In experiments on unstrained FePt (P4/mmm), the net moment is 1.7 μB/atom.
Task: estimate the r2SCAN+rVV10 result for L10 FePt [P4/mmm] (on the lattice of RuPt).
Answer: magnetization M 1.76 μB/atom